Simulation summary

Crystal & Space group & Method & Result & observed \\
\hline
Ba₆MnNb₄O₁₈ & R-3m & DFT-HSE06 & calculated E_g^dir 3.25 eV & - \\
LiIn₂AsTe₂ & P-4m2 & DFT-HSE06 & calculated E_g^dir 1.30 eV; bandgap calculated with spin–orbit coupling (SOC) 1.08 eV & - \\
ThTe2 & Pnma & DFT-HSE06 & calculated E_g^dir 0.52 eV; bandgap calculated with spin–orbit coupling (SOC) 0.21 eV & - \\
zinc-blende GaSb & F-43m & HSE06+D3 & calculated E_g^dir 1.11 eV; bandgap calculated with spin–orbit coupling (SOC) 0.86 eV; crystallographic density D_x 5.75 g/cm³; energy relative to the most stable decomposition products -186 meV/atom & band gap 0.81 eV (zinc blende, 0 K, temperature-dependent photoluminescence), band gap 0.67 eV (direct), density 5.619 g/cm³ (sphalerite) \\
Bi₂ThO₄I₂ & I4/mmm & r2SCAN+rVV10 & calculated E_g^dir 2.09 eV & - \\
MnUO4 & Imma & r2SCAN+U & calculated E_g^dir 0.98 eV & - \\
SiNF & Pca2₁ & DFT-HSE06 & calculated E_g^dir 7.34 eV & - \\
Li5AlSiSe2 & P-3m1 & DFT-HSE06 & calculated E_g^dir 0.83 eV; bandgap calculated with spin–orbit coupling (SOC) 0.43 eV & - \\
chalcopyrite GaAlAs2 & I-42d & HSE06+D3 & calculated E_g^dir 2.02 eV; bandgap calculated with spin–orbit coupling (SOC) 1.91 eV; crystallographic density D_x 4.63 g/cm³; energy relative to the most stable decomposition products 5 meV/atom & - \\
AgMg2InS4 & I-42m & DFT-HSE06 & calculated E_g^dir 2.85 eV; bandgap calculated with spin–orbit coupling (SOC) 2.84 eV & - \\
Hf₃W₅Se₁₀Cl₆F₆ & Amm2 & DFT-HSE06 & calculated E_g^dir 1.42 eV; bandgap calculated with spin–orbit coupling (SOC) 0.89 eV & - \\
CuBS₂ & P4₁2₁2 & DFT-HSE06 & calculated E_g^dir 3.29 eV & CuBS2 (I-42d): band gap 3.61 eV (powder, UV-Vis diffuse reflectance) \\